Q: What does r2SCAN+rVV10 give for beta-PbO (Pbcm) (-1% uniaxial strain along [010])?
A: The maximum distance from O to its first-shell neighbors is 2.474 Å and the average transverse strain is 0.226 %.

Q: What does rVV10 give for carbon dioxide (Cmce) (under 0.5 GPa pressure)?
A: The average volume per atom is 13 Å3/atom.
As measured, CO2 (Pa-3) at ambient pressure has a volume of 14.82 Å³/atom (150 K, diffraction).

Task: estimate the HSE06+D3(BJ) result for C3H5N3O8 (Cmc2_1) (biaxially strained by -0.5% in the (001) plane) (remark: doubtful).
Answer: hole effective mass (harmonic mean over directions) 4.402 m_0

Task: estimate the HLE16 result for Ni3Mg5O8 (R-3m) (↑↑↓).
Answer: maximum local spin moment 1.493 Bohr magnetons

Q: What does PBEsol give for Lu3C2 (P-3m1)?
A: The enthalpy of formation is -0.4 eV/atom.

Task: estimate the MS-PBEl result for Bi2SnCd (Fm-3m).
Answer: average volume per atom 28 Å3/atom

Task: estimate the r2SCAN result for TlY2RbSe4 (P-6m2).
Answer: hole effective mass (harmonic mean over directions) 0.748 m_0

Task: estimate the PBEsol result for AgCaGe (P6_3/mmc).
Answer: computed bandgap 0.0 eV

Q: What does GW (G₀W₀@HSE06) give for α-bismuth oxide (P2_1/c)?
A: The computed bandgap is 3.5 eV.
When it is measured, the band gap is 2.8 eV (α, monoclinic).

Task: estimate the HSE06 result for MoWTe4 (Cmm2) (remark: doubtful: it includes the strain energy of another functional's geometry).
Answer: enthalpy of formation -0.2 eV/atom

Q: What does HSE12 give for Cr2S3Se (P3m1) (+0.5% biaxial strain in the (0001) plane)?
A: The computed bandgap is 0.7 eV.

Task: estimate the SevenNet-l3i5 (machine-learned potential) result for TiZnCd2 (P4/mmm).
Answer: frequency of the lowest Γ-point optical mode (negative values denote imaginary frequencies) 83.20 cm-1

Q: What does r2SCAN+D3(BJ) give for MoW3S7Te (P3m1)?
A: The hole effective mass (harmonic mean over directions) is 1.146 m_0.

Task: estimate the AM05 result for Zn2PbSeTe2 (P3m1) (under 2 GPa pressure) (remark: doubtful: the gap is so narrow that the bands may be crossed or inverted).
Answer: computed direct band gap 0.638 eV

Task: estimate the HSE06 result for RbErS2 (R-3m) (+2% uniaxial strain along [1-100], other dimensions held).
Answer: magnetic moment per atom 0.8 μB per atom

Q: What does MACE-MPA-0+D3(BJ) (machine-learned potential) give for Ca2CdPBi (Cmc21)?
A: The average volume per atom is 26 Å3/atom.